{"compound": "tetragonal GaBi", "space_group": "P4/nmm, No. 129", "system": "on the lattice of InBi", "method": "PBEsol", "theoretical E_g [eV]": 0.00}
{"compound": "Ga4Al3N4P3", "space_group": "Cm", "method": "r2SCAN", "mean atomic volume [A^3/atom]": 14.4}
{"compound": "tetragonal YCd4PO4", "space_group": "P4/mmm, No. 123", "system": "+2.4% biaxial strain in the (001) plane", "method": "LDA", "mean atomic volume [A^3/atom]": 16.3}
{"compound": "MgO", "system": "+3% biaxial strain in the (111) plane, other dimensions held", "method": "LDA", "energy relative to the unstrained structure [meV atom⁻¹]": 20.93, "direction-averaged in-plane stress σ_ip (positive for tension) [GPa]": 11.70}
{"compound": "lithium niobite (LiNbO2)", "system": "+3% biaxial strain in the (0001) plane", "experiment": "unstrained LiNbO2 (P63/mmc): volume = 9.66 Å³/atom (diffraction)", "method": "LDA", "mean atomic volume [A^3/atom]": 9.7}
{"compound": "trigonal TiTaNbC3", "space_group": "P-3m1, No. 164", "system": "P-3m1 order with 0% unlike pairs", "method": "PET-OMat-S (machine-learned potential)", "energy relative to the P3m1 ordering [meV atom⁻¹]": 12.41}
{"compound": "Pd", "space_group": "Fm-3m", "experiment": "volume = 14.71 Å³/atom (diffraction)", "method": "AM05", "mean atomic volume [A^3/atom]": 14.6}
{"compound": "Ga2SeS", "system": "freestanding sheet, -0.5% biaxial strain in its plane", "method": "RPBE", "remark": "doubtful", "electron affinity χ [eV]": 3.92}
{"compound": "TiSiO4", "space_group": "Cmmm", "method": "SCAN", "speed of sound (shear waves, polycrystal) [km/s]": 5.942, "Debye temperature (elastic) [K]": 942.9}
{"compound": "hexagonal NbMo3N4", "space_group": "P-6m2, No. 187", "system": "-0.5% biaxial strain in the (0001) plane", "method": "PBE", "mean atomic volume [A^3/atom]": 10.2}
{"compound": "cubic SrSnO3", "space_group": "Pm-3m, No. 221", "experiment": "SrSnO3 (perovskite, Pnma): density = 6.434 g/cm³ (from unit-cell volume)", "method": "PBE", "D_calc [g/cm3]": 6.074, "⟨d_NN⟩ [Å]": 2.226, "lattice parameter a [Å]": 4.112, "smallest separation between any tin atom and another atom [Å]": 2.056}
{"compound": "ZrSn3S8", "system": "sheet, -1.2% biaxial strain in its plane", "method": "rSCAN", "VBM depth below vacuum [eV]": 6.95}
{"compound": "tetragonal KGdIr2Se6", "space_group": "P4/mmm, No. 123", "system": "+2.4% biaxial strain in the (001) plane, other dimensions held", "method": "PBE", "density of states within about 0.2 eV of the Fermi energy [states/eV per atom]": 0.806, "spin polarization near the Fermi level [%]": -1.91, "direction-averaged in-plane stress σ_ip (positive for tension) [GPa]": 3.261}
{"compound": "rhombohedral Cr3MnSi4", "space_group": "R3, No. 146", "method": "PBE", "density of states within about 0.2 eV of the Fermi energy [states/eV per atom]": 0.880, "spin polarization near the Fermi level [%]": 9.40}
{"compound": "cubic Cs2NaAlF6", "space_group": "Fm-3m, No. 225", "method": "LDA", "Poisson's ratio (Voigt–Reuss–Hill average)": 0.308, "longitudinal sound velocity v_l (polycrystalline) [km/s]": 4.236, "speed of sound (shear waves, polycrystal) [km/s]": 2.229, "Debye temperature (elastic) [K]": 302.9}
{"compound": "HfGeO4", "space_group": "Pc", "method": "PBE", "remark": "doubtful", "hole effective mass (harmonic mean over directions) [m0]": 4.073}
{"compound": "CsKZnSe2", "space_group": "P-4m2", "method": "MACE-MPA-0 (machine-learned potential)", "remark": "without LO-TO splitting", "ω_max(Γ) [1/cm]": 141}
{"compound": "Pt3Ge", "space_group": "Fm-3m", "system": "at 15 GPa", "method": "PBEsol", "density of states within about 0.2 eV of the Fermi energy [states/eV per atom]": 0.535, "average v_F [10⁵ m/s]": 6.728, "C11 [GPa]": 284.0, "C12 [GPa]": 311.4, "C44 [GPa]": 25.91}
{"compound": "tetragonal SnSiO4", "space_group": "I-4, No. 82", "method": "PBE", "m_e* [m0]": 0.62}
{"compound": "trigonal In3GaSe3S", "space_group": "P3m1, No. 156", "system": "+2.4% biaxial strain in the (0001) plane, other dimensions held", "method": "PBE+D3(BJ)", "remark": "doubtful: the gap is so narrow that the bands may be crossed or inverted", "theoretical E_g^dir [eV]": 0.067}
{"compound": "orthorhombic CoRhPt2Cu2", "space_group": "Pmm2, No. 25", "method": "PBEsol", "formation enthalpy [eV atom⁻¹]": 0.00}
{"compound": "trigonal InSc3Al2N6", "space_group": "P3m1, No. 156", "method": "PBEsol", "theoretical E_g [eV]": 2.02}
{"compound": "As2S3", "system": "freestanding sheet", "method": "PBEsol+D3(BJ)", "theoretical E_g^dir [eV]": 2.171}
{"compound": "tetragonal Nb9Ni4Ge", "space_group": "I4/mcm, No. 140", "method": "PBE", "mean atomic volume [A^3/atom]": 15.9}
{"compound": "orthorhombic Sc7InN8", "space_group": "Cmmm, No. 65", "method": "r2SCAN+rVV10", "remark": "doubtful: it includes the strain energy of another functional's geometry", "formation enthalpy [eV atom⁻¹]": -1.98}
{"compound": "hexagonal CO2", "space_group": "P6_222, No. 180", "system": "at 9 GPa", "experiment": "CO2 (Pa-3) at ambient pressure: volume = 14.82 Å³/atom (150 K, diffraction)", "method": "AM05", "mean atomic volume [A^3/atom]": 7.8}
{"compound": "AlGaP2O8", "space_group": "C2", "method": "PBE", "theoretical E_g [eV]": 5.02}
{"compound": "CdHgSTe", "space_group": "Pmm2", "method": "Stillinger-Weber (force field)", "remark": "without LO-TO splitting", "ω_max(Γ) [1/cm]": 367}
{"compound": "tetragonal CuZn2GaS4", "space_group": "I-42m, No. 121", "system": "-1.5% uniaxial strain along [001]", "experiment": "unstrained CuZn2GaS4 (I-42m): volume = 19.03 Å³/atom (299 K, diffraction)", "method": "PET-OMat-S (machine-learned potential)", "mean atomic volume [A^3/atom]": 19.6}
{"compound": "rhombohedral Sn3Si2Ge5", "space_group": "R3m, No. 160", "system": "+1.6% uniaxial strain along [0001], other dimensions held", "method": "PBE", "density of states within about 0.2 eV of the Fermi energy [states/eV per atom]": 0.074, "energy relative to the unstrained structure [meV atom⁻¹]": 2.215, "uniaxial tensile stress (negative in compression) [GPa]": 1.702}
{"compound": "monoclinic HfZr2WC4", "space_group": "Cm, No. 8", "system": "-0.5% uniaxial strain along [001]", "method": "PBEsol", "largest C–ligand distance in the first coordination shell [Å]": 2.331, "⟨ε_⊥⟩ [%]": 0.116}
{"compound": "InGa5Te6", "system": "freestanding sheet, -1.2% biaxial strain in its plane", "method": "LDA", "hole effective mass (harmonic mean over directions) [m0]": 0.364}